Relaxed structures from a DFT study of Bi on P's site in AlP (F-43m)

They can include metastable forms and reference structures, such as a clean host or a free molecule. Learned potentials proposed many of the starting structures, and made any amorphous part.

A periodic cell (Al27BiP26, charge +1, net moment 1 μB), relaxed in DD-RSH-CAM:
54
Lattice="-8.2175 0 8.2175 0 8.2175 8.2175 -8.2175 8.2175 0" pbc="T T T"
Al -2.735 5.471 2.745
Al -0.13 2.966 2.876
Al -5.3 8.049 2.918
P -4.108 4.099 4.106
P -6.854 6.807 4.143
P -9.58 9.572 4.107
Al -2.735 2.754 5.478
Al -10.953 5.488 5.478
Al -5.47 5.471 5.479
Al -8.19 8.219 5.495
Al -2.735 8.202 5.479
Al -5.465 10.948 5.497
Al -8.22 13.688 5.479
P -6.883 4.15 6.814
P -4.106 6.838 6.847
P -9.592 6.872 6.841
P -12.326 9.571 6.851
P -6.835 9.591 6.854
P -9.581 12.315 6.851
Al -0.17 8.052 8.039
Al -5.342 2.965 8.079
Al -8.217 5.52 8.216
Al -10.939 8.219 8.242
Al -5.468 8.213 8.213
Al -8.21 10.947 8.222
Al -2.751 10.948 8.208
Al -10.954 13.688 8.211
Al -5.48 13.676 8.223
P -9.616 4.15 9.551
P -12.291 6.808 9.58
P -6.844 6.865 9.588
Bi -15.063 9.506 9.59
P -9.579 9.592 9.595
P -4.109 9.592 9.579
P -6.844 12.318 9.587
P -12.292 12.365 9.623
P -9.617 15.025 9.595
Al -2.749 8.22 10.933
Al -5.472 5.519 10.96
Al -8.219 8.214 10.963
Al -10.937 10.947 10.967
Al -5.477 10.949 10.953
Al -8.208 13.676 10.95
P -9.584 6.838 12.326
P -6.851 9.592 12.32
P -9.587 12.337 12.328
P -12.315 15.09 12.332
P -12.285 9.595 12.366
P -15.025 12.368 12.361
Al -5.498 8.219 13.68
Al -8.223 10.948 13.677
P -9.622 9.597 15.026
P -15.053 15.024 15.031
P -12.318 12.337 15.062

A periodic cell (Al27BiP26, charge +2), relaxed in DD-RSH-CAM:
54
Lattice="-8.2175 0 8.2175 0 8.2175 8.2175 -8.2175 8.2175 0" pbc="T T T"
Al -2.739 5.476 2.753
Al -0.227 2.977 2.947
Al -5.238 8.043 2.983
P -4.108 4.104 4.106
P -6.857 6.823 4.141
P -9.604 9.54 4.131
Al -2.736 2.763 5.478
Al -10.954 5.483 5.478
Al -5.462 5.475 5.476
Al -0.014 5.475 5.481
Al -8.191 8.213 5.517
Al -2.736 8.194 5.477
Al -5.468 10.945 5.521
P -6.891 4.141 6.808
P -9.589 6.853 6.843
P -12.301 9.541 6.827
P -4.107 6.843 6.851
P -6.84 9.59 6.862
P -9.578 12.318 6.853
Al -5.273 2.977 7.983
Al -0.245 8.057 7.963
Al -8.211 5.516 8.22
Al -2.732 5.476 8.197
Al -10.916 8.214 8.241
Al -5.474 8.213 8.217
Al -8.207 10.95 8.225
Al -2.783 10.953 8.211
Al -5.485 13.678 8.237
P -9.621 4.139 9.541
P -12.295 6.826 9.574
P -6.846 6.861 9.585
Bi -15.038 9.484 9.609
P -9.57 9.59 9.591
P -4.12 9.591 9.581
P -12.298 12.343 9.627
P -6.844 12.319 9.588
P -9.602 15.052 9.609
Al -5.483 5.513 10.949
Al -2.778 8.219 10.939
Al -8.194 13.678 10.949
Al -8.215 8.213 10.956
Al -10.911 10.945 10.964
Al -5.477 10.953 10.953
P -9.581 6.843 12.324
P -6.85 9.592 12.309
P -9.584 12.352 12.319
P -12.323 15.066 12.326
P -12.265 9.626 12.384
P -15.022 12.345 12.353
Al -8.22 10.953 13.648
Al -5.494 8.219 13.653
P -9.647 9.636 15.002
P -15.041 15.05 15.044
P -12.331 12.353 15.065
